We ran MACE-MPA-0 (machine-learned potential) on SnSiO4 [Cmmm, No. 65] (+6.75% shear strain between [001] and [010]) and found that its total energy per atom referenced to zero strain is 12.29 meV/atom and its shearing stress is 5.686 GPa.
We ran MACE-MPA-0 (machine-learned potential) on Ga3NAs2 [P3m1, No. 156] and found that its volume is 19.5 Å³ per atom.
We ran PET-OMAD-S (machine-learned potential) on rock-salt PbSe [Fm-3m] and found that its volume is 28.4 Å³ per atom. As measured, it has a volume of 28.71 Å³/atom (diffraction).
We ran DFT-PBEsol on Li4AgF5 [C2/m, No. 12] (+1.5% biaxial strain in the (001) plane, other dimensions held) and found that its total energy per atom referenced to zero strain is 1.134 meV/atom and its mean in-plane stress σ∥ (positive = tensile) is 2.121 GPa.
We ran DFT-PBEsol on KBiTi2O6 [Pmm2, No. 25] and found that its hole conductivity effective mass (directional harmonic mean) is 1.449 m_e.
When Ti2Co3Ag [R-3m, No. 166] is calculated with revTPSS (remark: doubtful: it includes the strain energy of another functional's geometry), the formation energy per atom is 0.01 eV atom⁻¹.
We ran DFT-r2SCAN on V3Mn3Pb2 [Pm] (remark: doubtful: it includes the strain energy of another functional's geometry) and found that its formation energy per atom is 0.19 eV atom⁻¹.
When HfZr2TiO8 [I-4, No. 82] (+2% uniaxial strain along [001]) is calculated with PET-OMat-S (machine-learned potential), the volume is 11.4 Å³ per atom.
When Pb8SSe7 [Amm2, No. 38] is calculated with GFN1-xTB (tight binding), the volume is 26.0 Å³ per atom.
When Zn5S4Se [R3m, No. 160] is calculated with DFT-PBE, the hole conductivity effective mass (directional harmonic mean) is 0.400 m_e.
We ran EAM (force field) on TiTaCo6 [P4/mmm, No. 123] (+1.5% biaxial strain in the (100) plane) and found that its volume is 12.6 Å³ per atom.
We ran DFT-PBEsol on ReWMo2O12 [I4mm, No. 107] and found that its volume is 13.7 Å³ per atom.
We ran DFT-PBEsol on FeCoPdNi [P4mm, No. 99] and found that its magnetization M is 1.38 μB per atom. Measurements on Fe0.25Co0.25Ni0.25Pd0.25 (alloy, Fm-3m) find a saturation moment per atom of 1.458 μB (50 K, isothermal magnetization curve).
We ran DFT-PBE on gallium(III) phosphide (GaP) [P63mc, No. 186] (on the lattice of GaAs) and found that its mean nearest-neighbour distance is 2.483 Å and its average of the 4 shortest interatomic distances from the P site is 2.487 Å.
We ran DFT-PBEsol on a 2D sheet of Hf2ZrS6 (-2% biaxial strain in its plane) and found that its ionization potential is 6.14 eV.
When Ca3CTe [Pm-3m, No. 221] (-0.75% uniaxial strain along [001]) is calculated with DFT-PBE, the calculated energy band gap is 0.00 eV.
We ran DFT-PBE on InAlN2 [R-3m] and found that its ρ_calc is 6.579 g/cm3, its mean nearest-neighbour distance is 2.158 Å, its lattice parameter along the a axis is 3.103 Å, its unit cell dimension c is 15.42 Å and its average of the 6 shortest interatomic distances from the N site is 2.210 Å.
When In2TeS [R-3m, No. 166] (at 0.5 GPa) is calculated with revTPSS, the electronic DOS in a window of about ±0.2 eV centered on the Fermi energy is 0.467 states/eV per atom and the mean Fermi speed is 7.429 10⁵ m/s.
When H2MnO2 [C2/m] (+2% uniaxial strain along [100], other dimensions held) is calculated with rev-vdW-DF2, the magnetization M is 0.00 μB per atom.
We ran PBE+SOC on Ti2CdSi [Pmmm] (+5.4% shear strain between [010] and [100]) and found that its calculated energy band gap is 0.00 eV.
When TaNb2VO10 [Pm, No. 6] (+2% uniaxial strain along [010], other dimensions held) is calculated with DFT-r2SCAN, the hole conductivity effective mass (directional harmonic mean) is 2.584 m_e, the total energy per atom referenced to zero strain is 4.778 meV/atom and the σ (uniaxial, tension positive) is 6.025 GPa.
We ran r²SCAN+D3(BJ) on copper aluminum telluride (CuAlTe2) [P3m1, No. 156] (at 2 GPa) (remark: doubtful: so small a gap may close between the k-points) and found that its calculated energy band gap is 0.02 eV. Measurements on CuAlTe2 (chalcopyrite, I-42d) at ambient pressure find a band gap of 2.06 eV (300 K).
We ran PET-OMat-S (machine-learned potential) on Hf3Si3N8 [C2, No. 5] and found that its volume is 11.9 Å³ per atom.
We ran PET-OMat-S (machine-learned potential) on NiCo2B [Pnma, No. 62] (+2.25% biaxial strain in the (001) plane, other dimensions held) and found that its total energy per atom referenced to zero strain is 14.10 meV/atom and its mean in-plane stress σ∥ (positive = tensile) is 10.16 GPa.
When AgZn2InSe4 [I-42m] is calculated with SevenNet-0 (machine-learned potential), the formation energy per atom is -0.56 eV atom⁻¹.
When h-BN [P63/mmc] (-4.5% biaxial strain in the (0001) plane) is calculated with rev-vdW-DF2, the lattice parameter along the a axis is 2.399 Å, the unit cell dimension c is 6.532 Å, the ρ_calc is 2.532 g/cm3, the mean nearest-neighbour distance is 1.385 Å, the minimum distance from B to its nearest neighbors is 1.385 Å and the distance from B to its farthest first-shell neighbor is 1.385 Å. Measurements on unstrained BN (hexagonal, P63/mmc) find a = 2.51, c = 6.69 Å (293 K) and a density of 2.2 g/cm³.
When chalcopyrite CuInSe2 [I-42d] (+1.5% shear strain between [100] and [001]) is calculated with DFT-r2SCAN, the total energy per atom referenced to zero strain is 0.569 meV/atom and the shearing stress is 0.495 GPa.
When B2 ruthenium aluminide (at 3 GPa) is calculated with DFT-PBE (remark: without LO-TO splitting), the ω_max(Γ) is 318 1/cm.
When SnGeN2 [Ima2, No. 46] is calculated with DFT-PBEsol, the hole conductivity effective mass (directional harmonic mean) is 0.553 m_e.
We ran GW (G₀W₀@PBE) on ZrTiPd2Sn2 [P-4m2, No. 115] (at 4 GPa) and found that its calculated min. direct gap is 0.607 eV.
We ran DFT-PBEsol on ZnPbSi [P63/mmc, No. 194] (remark: without LO-TO splitting) and found that its ω_max(Γ) is 182 1/cm.
We ran GFN1-xTB (tight binding) on rock-salt silver(I) chloride (+1.5% uniaxial strain along [110]) and found that its volume is 21.7 Å³ per atom. As measured, unstrained AgCl (Fm-3m) has a volume of 21.33 Å³/atom (diffraction).